Calculated properties

PBE+D3(BJ) run on monoclinic In5AlP6 in Pm, #6 finished: computed largest energy gap near the Fermi level = 0.749 eV, computed gap between the highest occupied and lowest unoccupied levels = 0.749 eV
DFT (r2SCAN) run on fcc Ag, (001) surface plane, 4.1 Å thick finished: E_surf = 1.03 J m⁻² [measured: Ag (Fm-3m): mean surface energy = 1.14 J/m² (crystal-vapor)]
DFT (PBE) run on A-type La2O3, Cl substitutional on O (4-fold site), sublattice concentration 1/18 finished: unit-cell edge length a = 4.017 angstrom, length of lattice vector c = 6.203 angstrom, average distance from the impurity site to the 4 nearest atoms = 2.765 angstrom, change in cell volume per atom = 3.943 %
HSE06@PBE run on diamond cubic Si, (001) surface plane, 20.5-Å-thick slab passivated with hydrogen finished: EA = 3.69 eV
DFT (PBEsol) run on monoclinic AlBP2 in Cm, #8, (010) surface plane, 6.6 Å thick finished: mean NN distance = 2.002 angstrom, extent of the slab's atomic coordinates along the surface normal = 6.984 angstrom, separation of the closest pair of atoms = 1.796 angstrom
DFT-LDA run on orthorhombic TaW2 in Fmmm, #69 finished: average DOS within approximately ±0.2 eV of the Fermi level = 0.441 states/eV per atom, average Fermi velocity = 8.123 10⁵ m/s
DFT-LDA run on rhombohedral InGaSeTe in R3m, #160, neutral vacant In site, +1% biaxial epitaxial strain on (0001) (ordered-phase indexing), 28-atom simulation cell (remark: doubtful) finished: cell spin magnetic moment = 0.003 Bohr magnetons, maximum spin magnetic moment on a single atom = 0.001 Bohr magnetons
DFT (PBE) run on monoclinic YIn2GaN4 in Cm, #8, neutral Ga on the Y site, 32-atom supercell, referenced to the pure elements finished: energy of formation = 2.14 eV
MACE-MPA-0 (machine-learned potential) run on Cd5Se4Te in I-4m2, (100) surface, 6.7 Å film finished: E_surf = 0.26 J m⁻²
DFT-LDA run on cubic Hf3ZrN4 in Pm-3m, #221, O substitutional on N (next to 6 Hf), sublattice concentration 1/16 (remark: doubtful: it includes the strain energy of another functional's geometry) finished: energy of substitution = -1.14 eV
optB88-vdW run on ZrO2 in P42/nmc, (100) surface, 7.2 Å film finished: valence band maximum below the vacuum level = 6.34 eV
RPBE run on Zr4TeS3Se4, sheet (remark: doubtful) finished: valence band maximum below the vacuum level = 5.54 eV
SevenNet-0 (machine-learned potential) run on α-NaAlO2, neutral vacant O site, +1.2% biaxial strain in the (0001) plane of the ordered structure, 28-atom supercell, referenced to the pure elements finished: energy of formation = 7.80 eV
DFT (r2SCAN) run on hexagonal VSi2 finished: average DOS within approximately ±0.4 eV of the Fermi level = 0.439 states/eV per atom
DFT (PBEsol) run on rosiaite (PbSb2O6) finished: volume = 14.6 Å³/atom [measured: volume = 14.54 Å³/atom (diffraction)]
DFT (PBE) run on orthorhombic GeSi3 in Pmn21, #31, (100) surface plane, 5.9-Å-thick slab passivated with hydrogen finished: EA = 3.06 eV